LDA+U run on Cr₂Se₂Te, ultrathin sheet, 2L, θ = 180°, Te atop Cr finished: total magnetic moment per atom = 1.25 μB/atom
PBEsol run on CoIrRu (space group P3m1, No. 156) (remark: doubtful) finished: total magnetic moment per atom = 0.42 μB/atom
LDA run on AsCdIMn (space group P3m1, No. 156) finished: total magnetic moment per atom = 1.06 μB/atom
PBEsol run on AgCo (space group P-6m2, No. 187) finished: total magnetic moment per atom = 0.89 μB/atom
LDA run on Al₂CuNi₂RuTi₂ (space group P4mm, No. 99), superlattice period 1 + 1 finished: total magnetic moment per atom = 0.00 μB/atom
PW91 run on VTe2, sheet, two layers, turned 180°, Te over Te finished: total magnetic moment per atom = 0.29 μB/atom
SCAN run on As₂CoMnP₂ (space group P2/m, No. 10), superlattice period 1 + 1 finished: total magnetic moment per atom = 0.18 μB/atom
PBEsol run on Co₄Ru (space group C2/m, No. 12) finished: total magnetic moment per atom = 0.99 μB/atom
PBEsol run on CrFe (space group Pm-3m, No. 221), superlattice period 1 + 1 finished: total magnetic moment per atom = 0.91 μB/atom [observed: Fe0.5Cr0.5 (alloy, Im-3m): saturation moment per atom 0.93 μB (saturation magnetisation at 0 K)]
LDA run on AlCo₂Fe (space group P4/mmm, No. 123) finished: total magnetic moment per atom = 1.17 μB/atom [observed: AlCo2Fe (Fm-3m): saturation moment per atom 1.175 μB (polycrystal, 10 K, M-H loop)]
PBE+D3(BJ) run on cobalt dioxide, ultrathin sheet, two monolayers in the same orientation, oxygen above cobalt finished: total magnetic moment per atom = 0.33 μB/atom
PBEsol run on AsCrNi (space group Pmm2, No. 25) finished: total magnetic moment per atom = 0.72 μB/atom [observed: AsCrNi (P-62m): net moment 0.37 μB/atom (at 4.2 K, from magnetisation, by an Arrott plot, on a polycrystal)]
optB86b-vdW run on Co₈PdRu (space group P2/m, No. 10), superlattice period 1 + 1 finished: total magnetic moment per atom = 1.31 μB/atom
optB86b-vdW run on PdCo4 (space group C2/m) finished: total magnetic moment per atom = 1.39 μB/atom
rev-vdW-DF2 run on iron(II) iodide, ultrathin sheet, two monolayers in the same orientation, iodine above iron finished: total magnetic moment per atom = 1.33 μB/atom
r²SCAN run on CoFeNi₂Pt₄ (space group Pmmm, No. 47), superlattice period 1 + 1 finished: total magnetic moment per atom = 1.05 μB/atom
PBEsol run on MnCo2Ni (space group P3m1) finished: total magnetic moment per atom = 0.61 μB/atom
HSE06 run on KLaO₆Ru₂ (space group P4/mmm, No. 123) (remark: doubtful) finished: total magnetic moment per atom = 0.40 μB/atom
PBEsol run on FePRuSi (space group Pm, No. 6), superlattice period 1 + 1 finished: total magnetic moment per atom = 0.10 μB/atom
PBEsol run on EuSi₄Sr (space group I-4m2, No. 119) finished: total magnetic moment per atom = 1.14 μB/atom